Computed values

Formula; Symmetry; Case; expt.; Theory; Remark; Atomic volume [Å³ per atom]
AgTlVF6; F-43m, cubic; -1.5% biaxial strain parallel to (111); -; r²SCAN; -; 17.0
TaAg3; Pm-3m, cubic; -; -; GGA-PBEsol; -; 17.1
C18H22Al2O4Se2; P-1, triclinic; at 4 GPa; C18H22Al2O4Se2 (P-1) at ambient pressure: volume 11.39 Å³/atom (163 K, diffraction); PET-OMat-S+D3(BJ) (machine-learned potential); -; 8.8
Bi3SbS3; P21/m; -; -; HSE06; -; 31.5
Ru2Ni3Al3Si2; Amm2; -; -; PET-MAD-S 1.6 (machine-learned potential); -; 12.0
GaSb; -; -1.6% biaxial strain parallel to (001); -; GGA-PBEsol; -; 28.0
Ag2CuPS4; Fmm2, orthorhombic; -; -; r²SCAN; -; 19.9
Ag2CuSn; P3m1, trigonal; -; -; PET-OMat-S (machine-learned potential); -; 18.6
Au6In2Sb; C2/m, monoclinic; -; -; r²SCAN; doubtful: it relaxed to a cell whose proportions differ from the given one's by over 8%; 20.3
Ba2Zn2Pb; C2/c; -; -; GGA-PBEsol; -; 30.1
Cu3CoPt2Ni2; Pmmm; -; -; GGA-PBEsol; -; 12.0
C2N2; Pbca; -1% biaxial strain in the (001) plane; -; r2SCAN+D3(BJ); -; 15.8